DFT results

Task: estimate the DFT (LDA) result for sodium nitride [P6₃/mmc].
Answer: volume 15.2 Å³/atom
In the lab, Na3N (Pm-3m) shows a volume of 26.37 Å³/atom (293 K, diffraction).

Q: What does DFT-PBEsol give for Fe₂PtNi₉ [Cmmm] (+1.6% uniaxial strain along [100])?
A: The volume is 11.0 Å³/atom.

Task: estimate the DFT-r2SCAN result for Sr₃Zr₂SnO₉ [P4/mmm].
Answer: volume 14.0 Å³/atom

Task: estimate the DFT-r2SCAN result for PbSn₄S₅ [I4/mmm].
Answer: volume 25.1 Å³/atom

Task: estimate the rev-vdW-DF2 result for anatase titanium dioxide [I4₁/amd].
Answer: volume 11.5 Å³/atom
In the lab, it shows a volume of 11.35 Å³/atom (298 K, diffraction).

Task: estimate the MACE-MPA-0+D3(BJ) (machine-learned potential) result for Sn₂GeSiO₈ [Cmmm] (-1% uniaxial strain along [010]).
Answer: volume 10.4 Å³/atom

Task: estimate the MACE-MPA-0 (machine-learned potential) result for CeAuSb₂ [P4/nmm].
Answer: volume 25.0 Å³/atom

Task: estimate the DFT-PBEsol result for ZrMoN₂ [P4/mmm].
Answer: volume 10.8 Å³/atom

Task: estimate the r2SCAN+rVV10 result for CdSnS2 [R3m] (+0.75% uniaxial strain along [1-100]).
Answer: volume 27.1 Å³/atom

Task: estimate the PET-OMat-S (machine-learned potential) result for SnGe₇ [P3m1].
Answer: volume 25.5 Å³/atom

Task: estimate the rVV10 result for GeSb2SeTe3 [R3m].
Answer: volume 31.3 Å³/atom

Q: What does DFT (LDA) give for InGaSeTe [Ima2]?
A: The volume is 26.0 Å³/atom.

Q: What does MACE-MPA-0 (machine-learned potential) give for ZnCdGa₄O₈ [F4̄3m]?
A: The volume is 11.4 Å³/atom.

Q: What does r2SCAN+rVV10 give for As₂Te₂S [R3m]?
A: The volume is 25.1 Å³/atom.

Q: What does PET-OMAD-S (machine-learned potential) give for KHgSb [P6₃/mmc] (-3% uniaxial strain along [1-100])?
A: The volume is 33.3 Å³/atom.

Task: estimate the DFT-PBEsol result for Ta₅P₆ [P6₃/mcm] (+1.5% biaxial strain in the (10-10) plane).
Answer: volume 16.6 Å³/atom

Task: estimate the PET-OMAD-S (machine-learned potential) result for LiZnH2 [P4/mmm].
Answer: volume 9.0 Å³/atom

Q: What does rigid-ion Morse (force field) give for MgCoO₂ [Pmmm] (-1% biaxial strain in the (100) plane)?
A: The volume is 9.4 Å³/atom.

Q: What does SevenNet-0 (machine-learned potential) give for BaPbZr₂O₆ [Pmm2]?
A: The volume is 15.4 Å³/atom.

Task: estimate the PET-MAD-S 1.6 (machine-learned potential) result for Ge₃SSe₂ [Immm].
Answer: volume 21.6 Å³/atom

Task: estimate the DFT-PBEsol result for hafnium nitride [P6₃/mmc].
Answer: volume 11.8 Å³/atom
Experiment gives HfN (Fm-3m) a volume of 11.53 Å³/atom (diffraction).

Q: What does MACE-MPA-0 (machine-learned potential) give for RhSb3 [Im-3]?
A: The volume is 25.7 Å³/atom.
In the lab, RhSb3 (Im-3) shows a volume of 24.59 Å³/atom (diffraction).

Task: estimate the DFT-PBE result for HfNbMo₂C₂ [P3m1].
Answer: volume 13.8 Å³/atom

Q: What does DFT-r2SCAN give for InAlPSb [R3m] (+1% biaxial strain in the (0001) plane)?
A: The volume is 27.9 Å³/atom.

Task: estimate the SevenNet-0 (machine-learned potential) result for cubic perovskite strontium zirconate.
Answer: volume 14.8 Å³/atom
In experiments on SrZrO3 (Pnma), the volume is 13.79 Å³/atom (diffraction).

Q: What does DFT-r2SCAN give for LiZrZn₂ [Fm3̄m] (at 2 GPa)?
A: The volume is 16.0 Å³/atom.

Q: What does DFT-PBEsol give for RuNiSi₂ [P2₁] (-2% biaxial strain in the (001) plane)?
A: The volume is 11.7 Å³/atom.

Q: What does DFT-PBE give for PrVSb3 [Pbcm]?
A: The volume is 25.5 Å³/atom.

Task: estimate the DFT-r2SCAN result for Sr₃Ti₂SnO₉ [P4/mmm].
Answer: volume 12.5 Å³/atom

Task: estimate the DFT-PBE result for SrCuZnGe₂ [I4̄m2].
Answer: volume 19.8 Å³/atom

Task: estimate the DFT-PBE result for IrCoNiSi₆ [I4mm] (at 3 GPa).
Answer: volume 13.7 Å³/atom

Task: estimate the DFT-PBE result for Co2Ni2SiGe [Pm].
Answer: volume 11.3 Å³/atom